DFT results

stannite copper cadmium germanium selenide in I-42m, no. 121 by DFT (PBEsol) -> mean atomic volume 22.7 Å³/atom
Mg2RuCd in Imm2, no. 44 by DFT (r2SCAN) -> mean atomic volume 17.2 Å³/atom
In3Al2As3Sb2 in R3m by DFT (r2SCAN) -> mean atomic volume 28.8 Å³/atom
Rb2CuBi in Cmcm, no. 63 by DFT (PBEsol) -> mean atomic volume 36.7 Å³/atom
CsCl-type ruthenium monoaluminide by vdW-DF3-opt2 -> mean atomic volume 13.3 Å³/atom [measured: volume = 13.39 Å³/atom (diffraction)]
YTiInGa in F-43m, no. 216 by MACE-MPA-0 (machine-learned potential) (remark: not the ground state) -> mean atomic volume 21.6 Å³/atom
Cd5SnS4Se2 in P-3m1, no. 164 by SOGGA -> mean atomic volume 20.9 Å³/atom
Ca2Ag3In in Cm, no. 8 by DFT (PBEsol) -> mean atomic volume 23.2 Å³/atom